Hf5N4 in #87 was studied in r²SCAN, where its theoretical band gap equals 0.00 eV.
The (110) surface of TiCo2Sn in #123 (4.3 Å thick film) was studied in GGA-PBEsol, where its theoretical band gap equals 0.00 eV.
The (100) surface of TaP in #109 (6.6 Å thick film) was studied in GGA-PBEsol, where its theoretical band gap equals 0.00 eV. Experiment gives bulk TaP (I41md) a band gap of 0 eV (metallic, no gap).
Within HSEsol, the (10-10) surface of CdZn2S2Se in #186 (3.4 Å thick film) is found to have a theoretical band gap of 3.20 eV.